Simulation summary

Calculations on a 2D form of rhombohedral FeBr3 (#148) (2-layer) with HSE06 yield an ionisation energy of 7.48 eV.
With EAM (force field), we obtain for the monoclinic TiAl(0 1 0) surface (#12) (13.2-Å-thick slab) a surface energy γ of 1.22 J m-2.
With PBE, we obtain for the L12 Au3Cu(1 1 1) surface (9.2-Å-thick slab) an average DOS within approximately ±0.2 eV of the Fermi level of 0.222 states/eV per atom.
With HSE06@PBE, we obtain for the (1 1 0) facet of orthorhombic tridymite (SiO2) (#20) (8.8-Å-thick slab) a calculated band gap Eg of 4.57 eV. Measurements on bulk SiO2 (amorphous, fused silica) find a band gap of 9.0 eV (298 K).
With r2SCAN, we obtain for orthorhombic WSnS4 (#51) an average DOS within approximately ±0.4 eV of the Fermi level of 0.288 states/eV per atom.
With PBEsol, we obtain for the tetragonal CsErSe4(1 0 0) surface (#125) (6.1-Å-thick slab) (remark: not the ground state) a mean NN distance of 2.665 Å, a film thickness (nucleus to nucleus) of 4.954 Å and a minimum nearest-neighbour distance of 2.390 Å.
Calculations on D019 MgCd3 (P63/mmc) with PBEsol (remark: doubtful) yield an average DOS within approximately ±0.4 eV of the Fermi level of 0.272 states/eV per atom.
Calculations on In (Im-3m) with PBE yield an average DOS within approximately ±0.2 eV of the Fermi level of 0.476 states/eV per atom and a mean magnitude of the group velocity on the Fermi surface of 14.46 10⁵ m/s.
With PET-MAD-S 1.6 (machine-learned potential), we obtain for monoclinic Au9HgSn2 (#5) a volume per atom of 18.9 Å³ per atom.
Calculations on a tantalum dopant on a hafnium site in FeB-type HfSi (#62) (1 in every 16 substituted) with PBE yield an average DOS within approximately ±0.4 eV of the Fermi level of 0.293 states/eV per atom.
Calculations on hexagonal TaNbN2 (#187) with PET-OMAD-S (machine-learned potential) yield a lowest optical phonon frequency at Γ (imaginary shown as negative) of 168.3 cm⁻¹.
With PBE, we obtain for Heusler LuCu2In (Fm-3m) a volume per atom of 17.7 Å³ per atom. Measurements on LuCu2In (Fm-3m) find a volume of 17.24 Å³/atom (diffraction).
Calculations on the (001) surface of PtNi2 (Immm) (7.7 Å film) with r2SCAN yield a work function φ of 4.17 eV.
With LAK, we obtain for monoclinic Sn2Ge2SeTe3 (#8) a calculated smallest direct gap of 0.589 eV.
Calculations on a 2D form of MoW3Se6Te2 with HSE06@PBE (remark: doubtful) yield an electron affinity χ of 3.17 eV.
With r2SCAN+D3(BJ), we obtain for a neutral arsenic-site vacancy (site 4 of 7) in monoclinic SbAs7 (#6) (64 atoms per supercell) (remark: doubtful) an average DOS within approximately ±0.4 eV of the Fermi level of 0.163 states/eV per atom.
Calculations on the (10-10) surface of HfTiC2 (R-3m) (5.5 Å film) with PBEsol yield an average DOS within approximately ±0.2 eV of the Fermi level of 0.655 states/eV per atom.
Calculations on an aluminum dopant on a germanium site in orthorhombic LaPd2Ge2 (#69) (ε_biaxial = +1.6%, strain plane (110) in the ordered-cell basis, Al doping level 25%) with SCAN yield an average DOS within approximately ±0.4 eV of the Fermi level of 0.606 states/eV per atom.
With rSCAN, we obtain for a neutral germanium-site vacancy (site 2 of 9) in rhombohedral Ge9Si (#160) (30 atoms per supercell) a calculated HOMO-LUMO gap of 0.000 eV.
Calculations on rhombohedral WSSe (#160) with PBE+D3(BJ) yield a volume per atom of 18.6 Å³ per atom.
With r2SCAN+rVV10, we obtain for a 2D form of rhombohedral CdCl2 (#166) (number of layers: 1) a calculated smallest direct gap of 4.655 eV. In the lab, bulk CdCl2 (R-3m) shows a band gap of 6.4 eV (single crystal, near-normal-incidence reflectance).
With SevenNet-l3i5 (machine-learned potential), we obtain for the rhombohedral RuIr(11-20) surface (#166) (6.7-Å-thick slab) a surface energy γ of 2.91 J m-2.
With PBE, we obtain for the zinc-blende GaAs(1 1 0) surface (#216) (16.3-Å-thick slab) an electron affinity χ of 4.20 eV. Experimentally, it has an electron affinity of 4.07 eV (single crystal, (110) face, photoelectric threshold minus gap).
With LDA, we obtain for a neutral sulfur-site vacancy in a sheet of ZrS2 (36 atoms per supercell) a work function φ of 5.34 eV.
Calculations on the monoclinic FeTi2S2Se2(0 0 1) surface (#12) (10.5-Å-thick slab) with PBEsol (remark: doubtful) yield a mean NN distance of 2.339 Å, a film thickness (nucleus to nucleus) of 9.979 Å and a minimum nearest-neighbour distance of 2.281 Å.
Calculations on an aluminum dopant on a cadmium site in tetragonal CdS (#139) ((001)-oriented, in-plane biaxial strain of +3%, 1 of 16 sites doped) with PET-OMat-S (machine-learned potential) yield a substitution energy of -0.86 eV.
Calculations on trigonal GeSSe (#156) with r2SCAN+D3(BJ) yield a ΔEf of -0.26 eV/atom.
Calculations on the tetragonal CuO(1 0 1) surface (#131) (10.1-Å-thick slab) with BLYP+U yield a work function φ of 5.51 eV. Measurements on CuO (tenorite, C2/c) find a work function of 5.3 eV.
With rev-vdW-DF2, we obtain for a 2D form of monoclinic MoReSe4 (#8) (2-layer) an average DOS within approximately ±0.2 eV of the Fermi level of 0.422 states/eV per atom.
Calculations on a thin (10-10)-oriented layer of CdSe (approx. thickness 11 Å, S instead of the outermost Se) with LDA yield a mean NN distance of 2.499 Å, a distance between the outermost atomic planes of 8.607 Å and a distance from a substituted site to the nearest host atom in the film of 2.382 Å.
With PBEsol, we obtain for the tetragonal PbSnSe2(1 0 0) surface (#129) (8.7-Å-thick slab) an ionisation energy of 4.51 eV.
With PBEsol, we obtain for Te substituting for As (next to 1 Al and 3 Ga) in Ga2AlAs3 (Imm2) (under +0.75% of biaxial strain in the (001) plane, 1 in 15) a calculated maximum bandgap in the neighbourhood of the Fermi energy of 0.793 eV and a calculated HOMO-LUMO gap of 0.000 eV.